We ran r2SCAN+U on MnFe2TiO6 (space group R3) and found that its magnetic moment per atom is 0.50 μB/atom. We ran PBE on NaSmSe2 (space group R-3m) (remark: 4f moments left out) and found that its magnetic moment per atom is 0.00 μB/atom. We ran r2SCAN+D4 on LuOF (space group R-3m) and found that its magnetic moment per atom is 0.00 μB/atom. Measurements on BiTeI (P3m1) find a band gap of 0.36 eV (trigonal polar layered, optical spectroscopy). When BiTeI (space group P3m1) (start: r²SCAN) is calculated with GW (G0W0 from r2SCAN), the calculated band gap E_g is 1.86 eV.